Within GGA-PBE, AlGaIn2Sb4 [Fmm2] (-1.5% biaxial strain in the (001) plane) is found to have a cell parameter a of 8.966 Å, a length of lattice vector b of 17.93 Å, a lattice parameter c of 13.02 Å, a ρ of 5.162 g cm⁻³, a mean nearest-neighbour distance of 2.728 Å and a shortest Al–neighbor distance in the first coordination shell of 2.688 Å.

defect chalcopyrite Ga2CdSe4 (-2% biaxial strain in the (001) plane) was studied in GGA-PBEsol, where its V/N equals 25 Å3/atom. As measured, unstrained Ga2CdSe4 (I-4) has a volume of 25.28 Å³/atom (diffraction).